DFT results

## pyrochlore Sc2Si2O7 (Fd-3m)
AM05 results
remark: without LO-TO splitting
maximum zone-center phonon frequency (no LO-TO splitting): 858 cm⁻¹

## Hg8SeTe7 (P-42m)
r2SCAN results
remark: without LO-TO splitting
maximum zone-center phonon frequency (no LO-TO splitting): 150 cm⁻¹

## rhombohedral In4PAsSb2 (R3m, rhombohedral)
MACE-MPA-0+D3(BJ) (machine-learned potential) results
remark: without LO-TO splitting
maximum zone-center phonon frequency (no LO-TO splitting): 290 cm⁻¹

## Sc3Cu2Zn (P4/mmm), -1% uniaxial strain along [110]
PBEsol results
remark: without LO-TO splitting
maximum zone-center phonon frequency (no LO-TO splitting): 236 cm⁻¹

## orthorhombic Mn4PtNi (Cmmm, orthorhombic)
PBEsol results
remark: doubtful; without LO-TO splitting
maximum zone-center phonon frequency (no LO-TO splitting): 302 cm⁻¹

## tetragonal RuPt (P4/mmm, tetragonal)
HISS results
remark: without LO-TO splitting
maximum zone-center phonon frequency (no LO-TO splitting): 220 cm⁻¹

## orthorhombic Ga2SSe2 (Imm2, orthorhombic)
PET-OMAD-S (machine-learned potential) results
remark: without LO-TO splitting
maximum zone-center phonon frequency (no LO-TO splitting): 374 cm⁻¹

## tetragonal SrCa3S4 (P4/mmm, tetragonal)
r2SCAN results
remark: without LO-TO splitting
maximum zone-center phonon frequency (no LO-TO splitting): 292 cm⁻¹

## VTiCN (P2/m)
PBEsol results
remark: without LO-TO splitting
maximum zone-center phonon frequency (no LO-TO splitting): 724 cm⁻¹

## tetragonal Ni2AgZn (P4/mmm, tetragonal), at 6 GPa
HSE06 results
remark: without LO-TO splitting
maximum zone-center phonon frequency (no LO-TO splitting): 253 cm⁻¹

## graphite (C) (P63/mmc, hexagonal), +3.6% shear strain between [11-20] and [0001]
rVV10 results
remark: doubtful: the differences between the cells may be largely numerical noise or rounding; without LO-TO splitting
maximum zone-center phonon frequency (no LO-TO splitting): 1560 cm⁻¹
observed: unstrained C (P63/mmc): highest zone-centre phonon = 1338 cm⁻¹ (polycrystal, UV Raman)

## orthorhombic ScLaSi2 (Amm2, orthorhombic)
PBEsol results
remark: without LO-TO splitting
maximum zone-center phonon frequency (no LO-TO splitting): 367 cm⁻¹

## MoN2 (P-6m2)
PBEsol results
remark: without LO-TO splitting
maximum zone-center phonon frequency (no LO-TO splitting): 1095 cm⁻¹

## monoclinic ZnGa2S2Te2 (C2, monoclinic)
r2SCAN results
remark: without LO-TO splitting
maximum zone-center phonon frequency (no LO-TO splitting): 323 cm⁻¹

## cubic TiCo2Ge (Fm-3m, cubic), +1% biaxial strain in the (110) plane
r2SCAN results
remark: without LO-TO splitting
maximum zone-center phonon frequency (no LO-TO splitting): 265 cm⁻¹

## trigonal GaB3As3P (P3m1, trigonal)
PET-OMAD-S (machine-learned potential) results
remark: without LO-TO splitting
maximum zone-center phonon frequency (no LO-TO splitting): 715 cm⁻¹